First-principles data

| crystal | symmetry | case | method | remark | result | experimental value |
|---|---|---|---|---|---|---|
| CdInNH2 | P-6m2, No. 187 | - | TPSS | - | density of states within about 0.2 eV of the Fermi level 0.330 states/eV per atom | - |
| AuScSe2 | P3m1, No. 156 | (11-20)-plane biaxial strain: +2.4%, cell clamped out of plane | DFT-PBEsol | without LO-TO splitting | highest zone-center phonon 281 cm-1 | - |
| K3Cl2Br | I4/mmm, No. 139 | uniaxial strain ∥ [110]: +1% | PET-OMAD-S (machine-learned potential) | without LO-TO splitting | highest zone-center phonon 142 cm-1 | - |
| NaLaTi2O6 | P4/mmm, No. 123 | - | DFT-r2SCAN | - | electron effective mass 0.66 m_e | - |
| WMoSe4 | P-6m2 | +2% biaxial strain in the (0001) plane, other dimensions held | GLLB-SC | - | electron effective mass 0.73 m_e | - |
| PbSi3CGe3 | Pmm2 | - | DFT (LDA) | doubtful | density of states within about 0.2 eV of the Fermi level 0.025 states/eV per atom | - |
| Ge2Ga2Te5 | P-3m1, No. 164 | - | rVV10 | - | density of states at the Fermi level 0.407 states/eV per atom | - |
| Cd3S2Se | C2, No. 5 | - | PBE+D4 | - | formation energy -0.6 eV/atom | - |
| ordered In0.5Ga0.5As | P3m1, No. 156 | - | GFN1-xTB (tight binding) | - | volume 25 Å³/atom | - |
| TiNbAl6 | C2/m, No. 12 | (100)-plane biaxial strain: -3.6%, cell clamped out of plane | DFT-PBEsol | - | density of states within about 0.2 eV of the Fermi level 0.285 states/eV per atom; energy relative to the unstrained cell 46.10 meV/atom; mean in-plane stress, positive in tension -14.07 GPa | - |
| β-Co | - | - | DFT (LDA) | - | volume 10 Å³/atom | volume 11.17 Å³/atom (diffraction) |
| ordered Zr0.75Ti0.25O2 | P-4m2, No. 115 | pressure: 4 GPa | DFT-PBEsol | - | change in volume -2.045 % | - |